{"compound": "SnPbSi6", "space_group": "P-42m", "method": "r²SCAN", "density [g/cm³]": 4.310, "mean distance to the nearest neighbour [Å]": 2.448, "lattice constant a [Å]": 5.726, "lattice constant c [Å]": 5.810, "mean distance from the Pb site to its 4 nearest neighbours [Å]": 2.611}
{"compound": "PdWTiHf", "space_group": "P4mm, tetragonal", "method": "r²SCAN", "density [g/cm³]": 12.66, "mean distance to the nearest neighbour [Å]": 2.770, "lattice constant a [Å]": 3.246, "lattice constant c [Å]": 6.432, "mean distance from the W site to its 14 nearest neighbours [Å]": 2.972}
{"compound": "Hf2LaKO6", "space_group": "C2/m, monoclinic", "method": "r²SCAN", "density [g/cm³]": 5.570, "mean distance to the nearest neighbour [Å]": 2.094, "lattice constant a [Å]": 11.82, "lattice constant b [Å]": 5.706, "lattice constant c [Å]": 6.041, "β of the conventional cell [°]": 112.6}
{"compound": "TlRbSb2S4", "space_group": "C2, monoclinic", "method": "r²SCAN", "density [g/cm³]": 4.437, "mean distance to the nearest neighbour [Å]": 2.648, "lattice constant a [Å]": 9.276, "lattice constant b [Å]": 9.049, "lattice constant c [Å]": 6.917, "β of the conventional cell [°]": 121.5}
{"compound": "Rh3Zr2Mg", "space_group": "P4/mmm, tetragonal", "method": "r²SCAN", "density [g/cm³]": 8.435, "mean distance to the nearest neighbour [Å]": 2.772, "lattice constant a [Å]": 3.290, "lattice constant c [Å]": 9.374, "mean distance from the Zr site to its 8 nearest neighbours [Å]": 2.797}
{"compound": "Zn3PdCu4", "space_group": "Im-3m", "method": "r²SCAN", "density [g/cm³]": 9.106, "mean distance to the nearest neighbour [Å]": 2.545, "lattice constant a [Å]": 5.878, "mean distance from Pd to its 8 nearest neighbours [Å]": 2.545, "mean distance from Zn to its 8 nearest neighbours [Å]": 2.545}
{"compound": "LiHSe", "space_group": "R3m, rhombohedral", "method": "GGA-PBEsol", "density [g/cm³]": 3.159, "mean distance to the nearest neighbour [Å]": 1.826, "lattice constant a [Å]": 4.232, "lattice constant c [Å]": 8.838, "mean distance from the Li site to its 3 nearest neighbours [Å]": 2.486}
{"compound": "CsCl-type ZnAu", "method": "r²SCAN", "density [g/cm³]": 13.96, "mean distance to the nearest neighbour [Å]": 2.727, "lattice constant a [Å]": 3.149, "mean distance from the Zn site to its 8 nearest neighbours [Å]": 2.727, "lab value": "a = 3.15 Å (β' cP2)"}
{"compound": "Ta3VW2C3", "space_group": "P3m1", "method": "r²SCAN", "density [g/cm³]": 14.30, "mean distance to the nearest neighbour [Å]": 2.134, "lattice constant a [Å]": 3.064, "lattice constant c [Å]": 14.25, "mean distance from the V site to its 3 nearest neighbours [Å]": 2.064}
{"compound": "Zn10PdNi", "space_group": "C2/m, monoclinic", "method": "r²SCAN", "density [g/cm³]": 8.416, "mean distance to the nearest neighbour [Å]": 2.619, "lattice constant a [Å]": 7.639, "lattice constant b [Å]": 7.381, "lattice constant c [Å]": 6.040, "β of the conventional cell [°]": 108.4}
{"compound": "MoHfN2", "space_group": "P312, trigonal", "method": "r²SCAN", "density [g/cm³]": 11.51, "mean distance to the nearest neighbour [Å]": 2.224, "lattice constant a [Å]": 5.114, "lattice constant c [Å]": 5.777, "mean distance from the Hf site to its 6 nearest neighbours [Å]": 2.243}
{"compound": "W3TiS6Te2", "space_group": "P3m1, trigonal", "method": "r2SCAN+D3(BJ)", "density [g/cm³]": 7.259, "mean distance to the nearest neighbour [Å]": 2.469, "lattice constant a [Å]": 3.291, "lattice constant c [Å]": 25.53, "mean distance from the W site to its 6 nearest neighbours [Å]": 2.516}
{"compound": "NbVC2", "space_group": "P-6m2, hexagonal", "method": "r²SCAN", "density [g/cm³]": 5.835, "mean distance to the nearest neighbour [Å]": 2.074, "lattice constant a [Å]": 3.593, "lattice constant c [Å]": 4.274, "mean distance from the V site to its 5 nearest neighbours [Å]": 2.099}
{"compound": "gamma-MgH2", "space_group": "Pbcn, orthorhombic", "system": "input cell of Pbcn symmetry", "method": "r²SCAN", "density [g/cm³]": 1.486, "mean distance to the nearest neighbour [Å]": 1.903, "lattice constant a [Å]": 4.463, "lattice constant b [Å]": 5.387, "lattice constant c [Å]": 4.891, "shortest distance from Mg to another atom [Å]": 1.903, "lab value": "a = 4.521, b = 5.438, c = 4.934 Å (295 K, powder diffraction, on the paper's own axes); MgH2 (tetragonal, P42/mnm): density = 1.45 g/cm³ (298 K)"}
{"compound": "Ga4As3P", "space_group": "P-43m, cubic", "method": "r²SCAN", "density [g/cm³]": 5.024, "mean distance to the nearest neighbour [Å]": 2.409, "lattice constant a [Å]": 5.611, "mean distance from P to its 4 nearest neighbours [Å]": 2.388, "mean distance from As to its 4 nearest neighbours [Å]": 2.444}
{"compound": "SnZn2SiSb3P", "space_group": "P1, triclinic", "method": "HSE06", "density [g/cm³]": 5.151, "mean distance to the nearest neighbour [Å]": 2.464, "lattice constant a [Å]": 6.018, "lattice constant b [Å]": 6.050, "lattice constant c [Å]": 7.291, "mean distance from P to its 4 nearest neighbours [Å]": 2.415}
{"compound": "CdSiN2", "space_group": "I-42d, tetragonal", "method": "GGA-PBEsol", "density [g/cm³]": 5.978, "mean distance to the nearest neighbour [Å]": 1.878, "lattice constant a [Å]": 4.767, "lattice constant c [Å]": 8.238, "mean distance from N to its 4 nearest neighbours [Å]": 2.005}
{"compound": "Tl2O", "space_group": "P-3m1, trigonal", "method": "r2SCAN+rVV10", "density [g/cm³]": 10.27, "mean distance to the nearest neighbour [Å]": 2.530, "lattice constant a [Å]": 3.516, "lattice constant c [Å]": 6.418, "mean distance from the Tl site to its 3 nearest neighbours [Å]": 2.530, "lab value": "Tl2O (R-3m): density = 10.45 g/cm³"}
{"compound": "Mg2Cd3SeTe4", "space_group": "R3m, rhombohedral", "method": "r²SCAN", "density [g/cm³]": 4.859, "mean distance to the nearest neighbour [Å]": 2.761, "lattice constant a [Å]": 4.554, "lattice constant c [Å]": 55.66, "mean distance from the Mg site to its 4 nearest neighbours [Å]": 2.789}
{"compound": "Lu2Y2GaN5", "space_group": "R-3m", "method": "r²SCAN", "density [g/cm³]": 8.491, "mean distance to the nearest neighbour [Å]": 2.341, "lattice constant a [Å]": 3.350, "lattice constant c [Å]": 40.29, "mean distance from the Y site to its 6 nearest neighbours [Å]": 2.409}
{"compound": "Cu5AgPt2", "space_group": "I4/mmm, tetragonal", "method": "r²SCAN", "density [g/cm³]": 12.81, "mean distance to the nearest neighbour [Å]": 2.624, "lattice constant a [Å]": 5.448, "lattice constant c [Å]": 7.126, "mean distance from the Ag site to its 12 nearest neighbours [Å]": 2.657}
{"compound": "Pt2Mo5W", "space_group": "P-4m2, tetragonal", "method": "r²SCAN", "density [g/cm³]": 14.10, "mean distance to the nearest neighbour [Å]": 2.562, "lattice constant a [Å]": 4.978, "lattice constant c [Å]": 5.010, "mean distance from the W site to its 14 nearest neighbours [Å]": 2.897}
{"compound": "W2Ta3", "space_group": "R-3m, rhombohedral", "method": "r²SCAN", "density [g/cm³]": 17.72, "mean distance to the nearest neighbour [Å]": 2.768, "lattice constant a [Å]": 4.567, "lattice constant c [Å]": 14.18, "mean distance from the W site to its 8 nearest neighbours [Å]": 2.785}
{"compound": "Li7Sb", "space_group": "P-6m2, hexagonal", "method": "r²SCAN", "density [g/cm³]": 1.854, "mean distance to the nearest neighbour [Å]": 2.928, "lattice constant a [Å]": 6.090, "lattice constant c [Å]": 4.749, "mean distance from the Li site to its 12 nearest neighbours [Å]": 3.005}